Simulation summary

DFT-HSE06 run on hexagonal Ru2CoCu (space group P-6m2) finished: calculated band gap = 0.00 eV
DFT-HSE06 run on orthorhombic V2Rh3 (space group Immm), (110)-oriented surface, d_slab = 6.5 Å finished: calculated band gap = 0.00 eV
optB88-vdW run on tetragonal IrRh2 (space group I41/amd), (001)-oriented surface, d_slab = 11.4 Å finished: calculated band gap = 0.00 eV
GW (G₀W₀@PBE) run on alpha-LiGaO2 (space group R-3m) finished: calculated band gap = 6.05 eV; vs observed: LiGaO2 (Pna21): band gap = 5.6 eV (powder, optical band gap)
HISS+SOC run on La5FeAg2 (space group Pbam), (010) surface, 6.1 Å film finished: calculated band gap = 0.00 eV
DFT-r2SCAN run on triclinic ordered Hf3Te0.75S0.25 (space group P1) finished: calculated band gap = 0.00 eV
DFT-HSE06 run on BaIrGe (space group P4/nmm), (100) surface, 4.2 Å film finished: calculated band gap = 0.00 eV
HISS run on LiTbSe2 (space group R-3m) finished: calculated band gap = 2.28 eV
TASK run on rhombohedral AgAlSe2 (space group R-3m), (10-10)-oriented surface, d_slab = 6.4 Å finished: calculated band gap = 0.71 eV; vs observed: bulk AgAlSe2 (I-42d): band gap = 2.55 eV
DFT-HSE06 run on Cd2Ga8P8SeS (space group Pm) finished: calculated band gap = 2.27 eV
DFT-r2SCAN run on monoclinic YAgSSe (space group P21) finished: calculated band gap = 1.43 eV
HISS run on Ta6Al7, (10-11) film, approx. thickness 13 Å, Ge instead of the outermost Al finished: calculated band gap = 0.00 eV
DFT-HSE06 run on Mo2Sn2Se5S3 (space group Pm) finished: calculated band gap = 0.00 eV
SG4 run on TaNb2C3 (space group P4/nmm) finished: calculated band gap = 0.00 eV
EV93 run on YCoSn (space group Pnma), (100) surface, 10.8 Å film finished: calculated band gap = 0.00 eV
v2-sregTM run on hexagonal TaSnSe2 (space group P63/mmc), (11-20)-oriented surface, d_slab = 5.1 Å finished: calculated band gap = 0.00 eV
DFT-r2SCAN run on orthorhombic Zr3CoGe2 (space group Pnma), (001)-oriented surface, d_slab = 10.4 Å finished: calculated band gap = 0.00 eV
DFT-HSE06 run on Au5Cu (space group Cmmm), (100) surface, 9.8 Å film finished: calculated band gap = 0.00 eV
M06 run on monoclinic Zn3SSe2 (space group Cc) finished: calculated band gap = 3.10 eV
rVV10 run on rhombohedral HfS2 (space group R-3m), sheet, 1L nanosheet finished: calculated band gap = 1.33 eV; vs observed: bulk HfS2 (hexagonal): band gap = 2.0 eV (indirect)
GLLB-SC run on ZrBr2I2 (space group C2/c) finished: calculated band gap = 3.75 eV
DFT-PBEsol run on YMn2GeSi (space group I4mm) finished: calculated band gap = 0.00 eV
DFT-HSE06 run on C40 VSi2 (space group P6222), (11-20)-oriented surface, d_slab = 7.5 Å finished: calculated band gap = 0.00 eV; vs observed: bulk VSi2 (P6222): band gap = 0 eV (a metal, no gap)
DFT-HSE06 run on hexagonal Ni3Fe (space group P63/mmc), (0001)-oriented surface, d_slab = 4.0 Å finished: calculated band gap = 0.00 eV